First-principles data

Q: What does MS2 give for ScAu2 (I4/mmm)?
A: The average volume per atom is 17.9 Å³/atom.

Task: estimate the r2SCAN result for HoIr2 (Fd-3m).
Answer: average volume per atom 17.6 Å³/atom
In experiments on it, the volume is 17.51 Å³/atom (diffraction).

Task: estimate the vdW-DF3-opt2 result for Gd4GaSbS9 (Aea2).
Answer: average volume per atom 22.0 Å³/atom
In the lab, it shows a volume of 22.16 Å³/atom (293 K, diffraction).

Q: What does optB86b-vdW give for monoclinic CsH2PO4 (P2_1/m)?
A: The average volume per atom is 14.2 Å³/atom.
As measured, it has a volume of 14.67 Å³/atom (diffraction).

Task: estimate the MS2 result for CePO4 (P2_1/c).
Answer: average volume per atom 12.5 Å³/atom
Measurements on it find a volume of 12.45 Å³/atom (diffraction).

Task: estimate the revPBE result for BaNiF4 (Cmc2_1).
Answer: average volume per atom 15.9 Å³/atom
Experiment gives it a volume of 14.59 Å³/atom (296 K, diffraction).

Q: What does vdW-DF-cx give for MnB4 (P21/c)?
A: The average volume per atom is 7.2 Å³/atom.
Experiment gives MnB4 (C2/m) a volume of 7.33 Å³/atom (diffraction).

Q: What does HSE06 give for HgIn2Se4 (I-4)?
A: The average volume per atom is 29.7 Å³/atom.
In experiments on it, the volume is 28.00 Å³/atom (diffraction).

Task: estimate the HSE06+D3 result for SrGa2O4 (P21/c).
Answer: average volume per atom 14.0 Å³/atom
Experiment gives SrGa2O4 (P21/c) a volume of 14.42 Å³/atom (diffraction).

Q: What does PBEsol give for Ba3Sr2Ti5O15 (C2/m)?
A: The average volume per atom is 12.2 Å³/atom.

Task: estimate the MS2 result for vuorelainenite (MnV2O4).
Answer: average volume per atom 10.9 Å³/atom
Experimentally, MnV2O4 (Fd-3m) has a volume of 11.04 Å³/atom (diffraction).

Q: What does revPBE give for NaCl-type YbSe?
A: The average volume per atom is 26.1 Å³/atom.
In the lab, it shows a volume of 26.09 Å³/atom (diffraction).

Q: What does HSEsol give for C15 ZrMo2?
A: The average volume per atom is 17.7 Å³/atom.
In experiments on it, the volume is 18.15 Å³/atom (diffraction).

Q: What does BEEF-vdW give for ferroelectric LiNbO3?
A: The average volume per atom is 10.9 Å³/atom.
Experiment gives it a volume of 10.62 Å³/atom (293 K, diffraction).

Task: estimate the r²SCAN0 result for CeCoIn5 (P4/mmm).
Answer: average volume per atom 23.9 Å³/atom
Experiment gives it a volume of 22.80 Å³/atom (diffraction).

Q: What does vdW-DF2 give for CaBi2 (Cmcm)?
A: The average volume per atom is 34.6 Å³/atom.
As measured, it has a volume of 30.82 Å³/atom (diffraction).

Task: estimate the rev-vdW-DF2 result for rock salt LiBr.
Answer: average volume per atom 20.3 Å³/atom
Experiment gives it a volume of 20.81 Å³/atom (diffraction).

Task: estimate the r²SCAN+D4 result for KAg2PS4 (I-42m).
Answer: average volume per atom 22.2 Å³/atom
As measured, it has a volume of 22.56 Å³/atom (diffraction).

Task: estimate the r²SCAN+rVV10 result for ZnTa2O6 (P4_2/mnm).
Answer: average volume per atom 11.4 Å³/atom
In experiments on ZnTa2O6 (Pbcn), the volume is 11.32 Å³/atom (diffraction).

Q: What does revPBE give for enargite-type Cu3PS4?
A: The average volume per atom is 18.1 Å³/atom.
When it is measured, the volume is 17.52 Å³/atom (diffraction).

Q: What does PBE+D3 give for chalcopyrite CdSnP2?
A: The average volume per atom is 25.2 Å³/atom.

Q: What does vdW-DF3-opt2 give for Cs2CdGe3Se8 (P2_12_12_1)?
A: The average volume per atom is 30.6 Å³/atom.
As measured, it has a volume of 31.10 Å³/atom (293 K, diffraction).

Q: What does BEEF-vdW give for CsCl-type CsAu?
A: The average volume per atom is 45.3 Å³/atom.
Experimentally, it has a volume of 38.71 Å³/atom (diffraction).

Task: estimate the BLYP result for Ba3NiSb2O9 (P63mc).
Answer: average volume per atom 15.0 Å³/atom
Experimentally, it has a volume of 14.15 Å³/atom (diffraction).

Q: What does PBE0 give for buetschliite (K2Ca(CO3)2)?
A: The average volume per atom is 14.0 Å³/atom.
Experimentally, it has a volume of 13.80 Å³/atom (diffraction).

Task: estimate the r²SCAN+D4 result for orthorhombic SrPbO3.
Answer: average volume per atom 14.7 Å³/atom
As measured, SrPbO3 (Pnma) has a volume of 14.54 Å³/atom (diffraction).

Q: What does r2SCAN give for La3Te4 (I-43d)?
A: The average volume per atom is 32.8 Å³/atom.
When it is measured, the volume is 31.88 Å³/atom (diffraction).

Q: What does B3LYP give for chalcopyrite AgGaSe2?
A: The average volume per atom is 26.5 Å³/atom.
Experiment gives AgGaSe2 (I-42d) a volume of 24.26 Å³/atom (diffraction).

Q: What does BLYP give for hawleyite (CdS)?
A: The average volume per atom is 27.5 Å³/atom.
Measurements on it find a volume of 24.81 Å³/atom (diffraction).

Q: What does optB86b-vdW give for Bi4Ge3O12 (I-43d)?
A: The average volume per atom is 15.4 Å³/atom.
In the lab, Bi4Ge3O12 (I-43d) shows a volume of 15.22 Å³/atom (diffraction).

Task: estimate the rVV10 result for sulvanite Cu3NbSe4 (P-43m).
Answer: average volume per atom 23.2 Å³/atom

Q: What does r²SCAN+D3 give for CsCl-type RhGa?
A: The average volume per atom is 13.3 Å³/atom.
When it is measured, the volume is 13.55 Å³/atom (diffraction).